{"compound": "HgZn2Be2S5", "space_group": "#4", "system": "point defect P(S)", "method": "r²SCAN+rVV10, against HSE06's band edges", "defect's donor level, below the conduction-band bottom [eV]": 2.45, "defect's acceptor level, above the valence-band top [eV]": 0.91, "defect's deepest level, from the nearer band edge [eV]": 0.91, "peak energy of the acceptor's emission [eV]": 2.08, "defect's classical barrier to capture [eV]": 2.62}
{"compound": "chalcopyrite ZnGeAs2", "space_group": "#122", "method": "r²SCAN+rVV10", "volume [Å³/atom]": 22, "lab value": "volume = 22.40 Å³/atom (diffraction)"}
{"compound": "Ru2Si3", "space_group": "Pca21", "method": "r²SCAN", "density [g/cm³]": 6.95, "energy above competing phases [meV/atom]": 16, "cohesive energy [eV/atom]": 5.92, "lab value": "Ru2Si3 (orthorhombic Ru2Ge3 type, Pbcn): density = 6.96 g/cm³ (X-ray density)"}
{"compound": "KSrCaYTe4", "space_group": "#160", "method": "HSE", "calculated least direct gap [eV]": 1.19, "calculated band gap with spin-orbit coupling [eV]": 0.55}
{"compound": "Eu2Hf2O7", "space_group": "#227", "method": "HSE", "formation energy [eV/atom]": -3.4}
{"compound": "SrNiSi2O6", "space_group": "#15", "system": "(110) face, on: cation", "method": "r²SCAN+U", "remark": "with the H2O split", "adsorption energy of H2O on a metal or metalloid ion [eV]": -1.80, "adsorption energy of CO on a metal or metalloid ion less that of H2O [eV]": 1.44}
{"compound": "La2In3Bi3", "space_group": "#47", "method": "r²SCAN+rVV10", "bulk modulus [GPa]": 55}
{"compound": "YWN3", "space_group": "#15", "system": "(110) face", "method": "r²SCAN", "surface energy [J/m2]": 1.1}
{"compound": "Ag2CdSiTeS3", "space_group": "#8", "method": "G0W0 with the Wannier-Mott model (from r²SCAN)", "remark": "estimated for the indirect exciton, with the direct one at 1.82 eV, and with the binding by the Wannier-Mott model", "calculated optical gap by G0W0 and the Bethe-Salpeter equation [eV]": 1.63}
{"compound": "Cs3BAs2", "space_group": "#15", "system": "(021) face", "method": "r²SCAN+rVV10", "surface energy [J/m2]": 0.3}
{"compound": "CsKAgSeCl", "space_group": "#36", "method": "r²SCAN+rVV10", "density [g/cm³]": 4.09, "energy above competing phases [meV/atom]": 35, "cohesive energy [eV/atom]": 3.15}
{"compound": "CsV7O16", "space_group": "#81", "method": "r²SCAN", "states at Fermi level [per eV per atom]": 0.163}
{"compound": "Mg3TeO6", "space_group": "R-3", "method": "r²SCAN", "volume [Å³/atom]": 11}
{"compound": "LiInHfZrS6", "space_group": "#15", "method": "r²SCAN+rVV10", "bulk modulus [GPa]": 55}
{"compound": "V2P", "space_group": "Pnma", "system": "(101) surface", "method": "r²SCAN", "surface energy [J/m2]": 2.2}
{"compound": "Sn12Ge12O47S", "space_group": "#38", "method": "B3LYP", "magnetic moment [μB/atom]": 0.0}
{"compound": "Sc2Se3", "space_group": "#70", "method": "HSE", "calculated band gap [eV]": 1.5, "lab value": "band gap = 2.13 eV"}
{"compound": "GaAs", "method": "an optimally tuned hybrid (PBE-based, with a spin-orbit correction)", "calculated excess of the least direct gap over the band gap, by the optimally tuned hybrid [eV]": 0.00}
{"compound": "Ba3Ge2Te6", "space_group": "#167", "system": "(01-12) face", "method": "r²SCAN", "remark": "perhaps lowered by a distortion", "surface energy [J/m2]": 0.2}
{"compound": "LiMnPO4", "space_group": "#24", "method": "r²SCAN+U", "shear modulus [GPa]": 26, "Young's modulus [GPa]": 70}
{"compound": "Na2Mg2Zr6In2N3", "space_group": "#164", "method": "r²SCAN", "density [g/cm³]": 5.09, "energy above competing phases [meV/atom]": 46, "cohesive energy [eV/atom]": 4.82, "states at Fermi level [per eV per atom]": 0.38}
{"compound": "BaAuBi", "space_group": "#194", "system": "(0001) face", "method": "r²SCAN+rVV10", "surface energy [J/m2]": 0.8}
{"compound": "NaGaOS", "space_group": "#36", "method": "r²SCAN+rVV10", "shear modulus [GPa]": 30, "Young's modulus [GPa]": 75}
{"compound": "CoNi7", "space_group": "#11", "method": "r²SCAN", "bulk modulus [GPa]": 217}